Calculated properties

According to GGA-PBEsol, rock salt scandium monophosphide has a ΔE$_f$ of -1.59 eV per atom. Experimentally, it has a formation enthalpy of -343 kJ/mol (298 K, Knudsen effusion at 1767-2209 K).
According to TPSS, ordered Sc$_{0.5}$Al$_{0.5}$N in I4$_1$/amd (remark: doubtful: it includes the strain energy of another functional's geometry) has a ΔE$_f$ of -1.56 eV per atom.
According to GGA-PBEsol, HgCd$_2$Te$_3$ in P3m1 has a ΔE$_f$ of -0.28 eV per atom.
According to PET-OMat-S (machine-learned potential), CoNiGeSi in Pm has a ΔE$_f$ of -0.37 eV per atom.
According to GGA-PBE, MgDy$_4$Ni in F$\bar{4}$3m has a ΔE$_f$ of -0.21 eV per atom.
According to r2SCAN+D3(BJ), rock salt carborundum (remark: doubtful: it includes the strain energy of another functional's geometry) has a ΔE$_f$ of 0.41 eV per atom. Measurements on SiC (phase not stated) find a formation enthalpy of -15 kcal/mol (298 K).
At the GGA-PBE level, TaNbC in Pm shows a ΔE$_f$ of -0.61 eV per atom.
According to PET-OMAD-S (machine-learned potential), ordered Mg$_{0.2}$Zn$_{0.8}$S in R3m has a ΔE$_f$ of -0.94 eV per atom.
According to PBE+D3, Cs$_2$PbSnBr$_5$Cl in Amm2 has a ΔE$_f$ of -1.78 eV per atom.
At the GGA-PBE level, a 2D form of TaWSe$_4$ shows a ΔE$_f$ of -0.68 eV per atom.
At the GGA-PBE level, TaWMo2Si8 in I-4m2 shows a ΔE$_f$ of -0.42 eV per atom.
According to DFT-LDA, CdInGaSe4 in P222 has a ΔE$_f$ of -0.54 eV per atom.